| Crystal | Space group | experiment | Theory | Atomic volume [Å³/atom] |
|---|---|---|---|---|
| Y2S2Te | Immm | - | DFT (PBEsol) | 29.2 |
| Zr3Ti2O5 | C2/m | - | DFT (PBEsol) | 12.3 |
| Ga$_{3}$BN$_{4}$ | No. 215 | - | DFT (PBEsol) | 9.8 |
| Zr$_{3}$GaO | No. 63 | - | SOGGA | 16.4 |
| CoTi$_{2}$Se$_{4}$ | No. 12 | - | DFT (PBEsol) | 17.2 |
| BaLaS$_{2}$F | No. 129 | - | r2SCAN+SOC | 26.2 |
| Sc$_{3}$Pd$_{2}$ | No. 123 | - | DFT (PBEsol) | 18.7 |
| strontium zirconate (SrZrO$_{3}$) | No. 26 | SrZrO3 (Pnma): volume = 13.79 Å³/atom (diffraction) | SevenNet-0 (machine-learned potential) | 14.4 |
| VIrRhCo | No. 10 | - | BLYP | 13.5 |
| BaPdGe$_{3}$ | No. 107 | - | r2SCAN+SOC | 21.8 |
| Zr$_{4}$Fe$_{2}$As$_{3}$ | No. 38 | - | PET-OMat-S (machine-learned potential) | 17.3 |
| AuSn$_{5}$P$_{4}$ | No. 139 | - | DFT (PBEsol) | 21.3 |
| K2OsBr6 | C2/m | K2OsBr6 (Fm-3m): volume = 30.35 Å³/atom (diffraction) | HSE06 hybrid DFT | 32.6 |
| Ag$_{2}$GeSiS$_{4}$ | No. 31 | - | DFT (PBEsol) | 20.9 |
| Ba$_{2}$Ir$_{4}$CuSb$_{3}$ | No. 115 | - | PET-OMat-S (machine-learned potential) | 22.4 |
| MgCdZn$_{2}$S$_{4}$ | No. 8 | - | MACE-MPA-0 (machine-learned potential) | 22.4 |